1. ScCdNi4 (F-43m), uniaxial strain ε = +1% along [001]: hybrid DFT (HSE06) electronic DOS in a window of about ±0.2 eV centered on the Fermi energy 0.446 states/eV per atom, E(ε) − E(0) 0.519 meV atom⁻¹, uniaxial tensile stress (negative in compression) 1.270 GPa
2. TiGe3N4O2 (P1): DFT-PBEsol ε_s 8.5
3. Pb4SSe2Te (P4/mmm), (001) in-plane biaxial strain of +1%, no out-of-plane cell relaxation: hybrid DFT (HSE06) calculated energy band gap 0.64 eV
4. Y2O2Se (yttrium oxyselenide) (P-3m1), (0001) in-plane biaxial strain of +3.6%, no out-of-plane cell relaxation: DFT-PBEsol E(ε) − E(0) 34.04 meV atom⁻¹, mean in-plane stress σ_∥ (positive = tensile) 8.339 GPa
5. post-perovskite magnesium metagermanate, -0.5% isotropic strain within the (100) plane: DFT-PBEsol ε_s 19.1 [experiment: unstrained MgGeO3 (Pbca): static permittivity = 6.8 (polycrystal, microwave dielectric measurement)]
6. BaWF6 (Fm-3m), uniaxial strain ε = -2% along [001]: DFT-PBEsol volume per atom 22.8 Å3/atom
7. WRh2 (Immm): DFT-PBEsol (remark: without LO-TO splitting) ω_max(Γ) 227 cm-1
8. trigonal silver dicyanamide (AgC2N3), +4.5% [0001]/[11-20] shear strain: r2SCAN+D4 calculated energy band gap 3.61 eV
9. KBiO2 (C2/c), +3% biaxial strain in the (010) plane, other dimensions held: DFT (LDA) (remark: doubtful: it relaxed to a cell whose proportions differ from the given one's by over 8%) E(ε) − E(0) 13.42 meV atom⁻¹, mean in-plane stress σ_∥ (positive = tensile) 3.865 GPa
10. Cd2GeS4 (I-42m): DFT-PBEsol CBM effective mass 0.22 m0
11. Ba2VSbO6 (Fm-3m): LDA+U highest spin magnetic moment among all atomic sites 1.938 Bohr magnetons
12. MoIr2CuAl4 (P4mm): vdW-DF-C09 magnetic moment per atom 0.00 μ_B/atom
13. MgWO4 (magnesium tungsten oxide) (P21/c): r2SCANh+SOC calculated energy band gap 6.61 eV [experiment: MgWO4 (P2/c): band gap = 4.95 eV (77 K, excitation threshold of thermally stimulated luminescence)]
14. Sc3CoIn2 (P4/mmm), (110) in-plane biaxial strain of +2.4%, no out-of-plane cell relaxation: DFT (LDA) calculated energy band gap 0.00 eV
15. Mg2PtO4 (Cmmm): DFT-PBEsol calculated minimum vertical band gap 1.903 eV
16. B2AsSb (P-4m2), uniaxial strain ε = -1.5% along [001]: DFT (r2SCAN) volume per atom 15.7 Å3/atom
17. Ba2HfS2Te2 (I4/mmm): DFT (LDA) (remark: doubtful: it includes the strain energy of another functional's geometry) heat of formation -1.82 eV atom⁻¹
18. MgCdSe2 (Pmmn): DFT (r2SCAN) volume per atom 21.8 Å3/atom
19. Cs2AlF5 (dicesium pentafluoroaluminate) (P4/mmm): MS0 calculated energy band gap 6.46 eV
20. Ca2LaTaO6 (P21/c): MACE-MPA-0+D3(BJ) (machine-learned potential) volume per atom 14.0 Å3/atom
21. Ag2BrCl (Cmmm): GFN1-xTB (tight binding) (remark: doubtful: it relaxed to a cell whose proportions differ from the given one's by over 8%) volume per atom 30.7 Å3/atom
22. Ca2AuCuP2 (P-6m2): PET-MAD-S 1.6 (machine-learned potential) lowest optical phonon frequency at Γ (imaginary shown as negative) 75.55 cm-1
23. ScCu3 (Fm-3m), fixed ScZn3 cell: DFT (r2SCAN) ⟨d_NN⟩ 2.729 Å, mean distance d_avg of the 8 nearest atoms from the Cu site 2.729 Å
24. CsNa4H5 (C2/m): r2SCAN+D3(BJ) CBM effective mass 0.79 m0
25. HgAlTlSnBr4 (Cm): PET-MAD-S 1.6 (machine-learned potential) (remark: doubtful: it relaxed to a cell whose proportions differ from the given one's by over 8%) volume per atom 32.4 Å3/atom
26. CsIrSe2 (R3m): DFT (r2SCAN) harmonic average of the effective mass of holes over crystal directions 0.847 m0
27. MgRuCuSn (F-43m): HSE03 compression modulus 130 GPa
28. MoAsP (Pmn21): DFT (r2SCAN) highest zone-center phonon frequency of the computed cell 450.2 cm-1, mixing energy relative to MoAs2 and MoP2 in the P-6m2 structure 10.86 meV atom⁻¹
29. Sr4SiGeO8 (F222): AK13 (remark: doubtful) harmonic average of the effective mass of holes over crystal directions 3.623 m0
30. TlGa2Al3As6 (P3m1): hybrid DFT (HSE06) heat of formation -0.43 eV atom⁻¹
31. Mg2SeS3 (Pm): DFT-PBEsol (remark: doubtful: it relaxed to a cell whose proportions differ from the given one's by over 8%) volume per atom 21.4 Å3/atom
32. Zn2SnSe3S (Cm): SG4 volume per atom 24.1 Å3/atom